Crystal, Space group, System, Method, Volume [Å³/atom], experiment
dicalcium silicate, "Fddd, orthorhombic", -, HSE06, 13.2, Ca2SiO4 (P21/c): volume 12.32 Å³/atom (diffraction)
Ga3AsN2, Cmc21, -, r²SCAN, 14.4, -
Ta-Pd compound TaPd₂, "Immm, orthorhombic", -0.75% strain applied along the [001] axis, r2SCAN+SOC, 15.5, unstrained TaPd2 (Immm): volume 15.36 Å³/atom (diffraction)
laitakarite (Bi₄Se₂S), -, -, r2SCAN+D3(BJ), 29.9, -
CrVMoTaC₂, "P4mm, tetragonal", -, HSEsol, 11.1, -
TiBrCl₂, "P1, triclinic", -, HSE06+D3(BJ), 25.1, -
InGaN2, P-4m2, -, r²SCAN, 13.4, -
W-Mo compound WMo₂, "Fd3̄m, cubic", -, optB86b-vdW, 16.1, -
Ni3Si, Fm-3m, -, MACE-MPA-0 (machine-learned potential), 10.8, -
GeSSe, "P2₁/c, monoclinic", -, BEEF-vdW, 30.4, -
Sc₆AsPS₄, "C2/m, monoclinic", -, SOGGA11, 18.6, -
Ag-Cu compound Ag₉Cu, "P4/mmm, tetragonal", -, GFN1-xTB (tight binding), 18.4, -
Al₃NPAs, "P3m1, trigonal", -, PET-OMAD-S (machine-learned potential), 17.5, -
cadmium lead sulfide (CdPb₂S₃), "Immm, orthorhombic", -, CAM-B3LYP, 25.1, -
ordered AuBr₀.₅I₀.₅, "P4̄2₁m, tetragonal", +0.5% strain applied along the [110] axis, rVV10, 30.5, -
2H-ScCuO2, P63/mmc, -, PET-OMat-S+D3(BJ) (machine-learned potential), 12.7, "volume 12.74 Å³/atom (290 K, diffraction)"
potassium gallium silicide (KGaSi), "P6̄m2, hexagonal", -, GGA-PBEsol, 26.6, -
CdNa₂GeSeS₃, "Cm, monoclinic", -, r²SCAN, 22.2, -
magnesium vanadium tantalum nitride (Mg₂VTaN₄), "P2/m, monoclinic", -, r²SCAN, 10.0, -
cubic perovskite cesium cadmium chloride, -, -, PBEsol+D3(BJ), 27.3, volume 28.12 Å³/atom (diffraction)
Zn₂RbBO₃Cl₂, "R32, rhombohedral", -, SevenNet-0 (machine-learned potential), 22.5, -
ZnCu₂GeTe₄, "I4̄, tetragonal", biaxially strained by -1% in the (001) plane, r2SCAN+D3(BJ)-ATM+SOC, 26.6, -
Ti3MoN4, P-6m2, -, SOGGA11, 9.8, -
Cd₂SbAsBr₂, "Pm, monoclinic", -, optB88-vdW, 30.6, -
Sc-Ag-Ga compound ScAgGa₂, "P4/mmm, tetragonal", -, GGA-PBEsol, 17.1, -
Pt₂CaB₂C, "I4/mmm, tetragonal", -, r²SCAN, 12.9, -
Mg3ZnO4, P-6m2, -0.75% biaxial strain in the (0001) plane, LDA, 10.8, -
Mn-Pt-Ni compound MnPtNi₄, "Cmmm, orthorhombic", -0.75% strain applied along the [100] axis, r²SCAN, 11.9, -
Ti-Ru-Cu compound Ti₄RuCu, "P4/mmm, tetragonal", -, HSE03, 15.3, -
Heusler SnPd₂Hf, -, biaxially strained by +1.6% in the (001) plane, r²SCAN, 17.6, -
La-Rh-Pt compound LaRhPt, "Imma, orthorhombic", -, MACE-MPA-0 (machine-learned potential), 19.7, -
CaIn2SiGe, C2/m, -, PET-MAD-S 1.6 (machine-learned potential), 24.9, -